Simulation summary

[MACE-MPA-0 (machine-learned potential)] B₄AsN₃ (P4̄3m, no. 215): mean atomic volume = 7.9 Å3/atom
[DFT-PBE] AlZnCuMn (P4mm, no. 99): mean atomic volume = 13.2 Å3/atom
[WC] MgCaOS (R3m, no. 160): calculated Eg (direct) = 2.127 eV
[DFT-r2SCAN] WMoO6 (P21): formation enthalpy = -2.21 eV per atom
[DFT-PBEsol] AuPd (R3̄m, no. 166), -1% biaxial strain in the (0001) plane: out-of-plane strain normal to (0001) = 1.034 %
[SevenNet-l3i5 (machine-learned potential)] ZnCuO₂ (R3m, no. 160): formation enthalpy = -0.87 eV per atom
[DFT (LDA)] AlIn₂ScN₄ (C2/m, no. 12): electron band mass = 0.19 mₑ
[DFT-PBEsol] In4GaP3Sb2 (Cm): formation enthalpy = -0.13 eV per atom
[PET-MAD-S 1.6 (machine-learned potential)] NiPdSi₂ (Pmn2₁, no. 31), -3% biaxial strain in the (100) plane, other dimensions held: energy relative to the unstrained structure = 29.80 meV per atom, ⟨σ∥⟩ (tension positive) = -12.53 GPa
[DFT-PBEsol] In₂YN₃ (P3̄m1, no. 164): formation enthalpy = -0.75 eV per atom
[PET-OMAD-S (machine-learned potential)] In (C2/m): mean atomic volume = 25.7 Å3/atom [experiment: In (I4/mmm): volume 26.02 Å³/atom (diffraction)]
[DFT-PBEsol] antiperovskite Rh₃ErC: mean atomic volume = 13.9 Å3/atom
[HSEsol] Cu₃TeS₃Cl (R3m, no. 160), +1% biaxial strain in the (11-20) plane, other dimensions held: calculated Eg (direct) = 1.869 eV
[DFT (LDA)] CuGaS₂ (copper gallium disulfide) (P4/mmm, no. 123), +3% uniaxial strain along [001]: D(E) averaged from about 0.2 eV below to about 0.2 eV above EF = 0.375 states/eV per atom, average Fermi velocity = 7.002 10⁵ m/s, energy relative to the unstrained structure = 7.613 meV per atom, uniaxial tensile stress (negative in compression) = 5.004 GPa
[WC] BiSc₂SbSe₄Te₂, two-dimensional (2D) nanosheet, +2% biaxial strain in its plane: reciprocal of the direction-averaged inverse hole effective mass = 0.404 mₑ
[DFT-PBEsol] Ga₄TiBa (P6/mmm, no. 191): formation enthalpy = -0.32 eV per atom